{"formula": "RbSr₃AsSe₂", "sg": "P4/mmm, no. 123", "xc": "DFT-PBEsol", "average DOS within approximately ±0.2 eV of the Fermi level [states/eV per atom]": 0.247}
{"formula": "W₃Ag", "sg": "P2/m, no. 10", "case": "(001) biaxial strain, ε = +1%", "xc": "DFT-r2SCAN", "average DOS within approximately ±0.2 eV of the Fermi level [states/eV per atom]": 0.621}
{"formula": "Nb₄VN₅", "sg": "I4/mmm, no. 139", "xc": "DFT-r2SCAN", "average DOS within approximately ±0.2 eV of the Fermi level [states/eV per atom]": 0.466, "degree of spin polarisation around EF [%]": 18.58, "largest local magnetic moment (spin contribution) [μB]": 1.458}
{"formula": "ZrVSe₂Te₂", "sg": "Pm, no. 6", "case": "shear strain of +2.25% between the [010] and [001] directions", "xc": "PBE+D3(BJ)", "average DOS within approximately ±0.2 eV of the Fermi level [states/eV per atom]": 0.521, "degree of spin polarisation around EF [%]": 56.14, "largest local magnetic moment (spin contribution) [μB]": 1.338, "elastic strain energy [meV per atom]": 1.178, "tangential stress [GPa]": 0.696}
{"formula": "AgCo₂Sn", "sg": "F4̄3m, no. 216", "xc": "DFT-PBE", "average DOS within approximately ±0.2 eV of the Fermi level [states/eV per atom]": 1.367, "mean Fermi velocity ⟨vF⟩ [10⁵ m/s]": 2.134, "degree of spin polarisation around EF [%]": -72.40, "largest local magnetic moment (spin contribution) [μB]": 1.612}
{"formula": "TaVMoSi₆", "sg": "P2, no. 3", "case": "(001) biaxial strain, ε = +1.2%", "xc": "AM05", "average DOS within approximately ±0.2 eV of the Fermi level [states/eV per atom]": 0.432}
{"formula": "Zr2InC MAX phase", "sg": "P63/mmc", "xc": "DFT (LDA)", "average DOS within approximately ±0.2 eV of the Fermi level [states/eV per atom]": 0.287}
{"formula": "GeSi₇", "sg": "R3, no. 146", "xc": "DFT-PBEsol", "average DOS within approximately ±0.2 eV of the Fermi level [states/eV per atom]": 0.121}
{"formula": "CoTi", "sg": "Pm3̄m, no. 221", "xc": "WC", "remark": "not the ground state", "average DOS within approximately ±0.2 eV of the Fermi level [states/eV per atom]": 1.060, "degree of spin polarisation around EF [%]": 16.27, "largest local magnetic moment (spin contribution) [μB]": 0.726}
{"formula": "TaSiC₂", "sg": "Pmm2, no. 25", "xc": "rev-vdW-DF2", "average DOS within approximately ±0.2 eV of the Fermi level [states/eV per atom]": 0.362}
{"formula": "NbWS₃Se", "sg": "P3m1, no. 156", "case": "(0001) biaxial strain, ε = +3%", "xc": "GFN1-xTB (tight binding)", "remark": "doubtful: it relaxed to a cell whose proportions differ from the given one's by over 8%", "average DOS within approximately ±0.2 eV of the Fermi level [states/eV per atom]": 0.813, "elastic strain energy [meV per atom]": 16.88, "average in-plane stress (tensile positive) [GPa]": 4.932}
{"formula": "fcc iridium", "sg": "Fm3̄m, no. 225", "expt.": "shear modulus = 209 GPa (fcc), Young's modulus = 530 GPa (fcc, 298 K, annealed), C11 = 580 GPa (single crystal, 300 K), C12 = 242 GPa (single crystal, 300 K)", "xc": "vdW-DF-cx", "average DOS within approximately ±0.2 eV of the Fermi level [states/eV per atom]": 0.916, "mean Fermi velocity ⟨vF⟩ [10⁵ m/s]": 7.905, "Voigt–Reuss–Hill shear modulus [GPa]": 238.1, "Hill-averaged Young's modulus [GPa]": 591.4, "C11 [GPa]": 630.9, "C12 [GPa]": 257.7}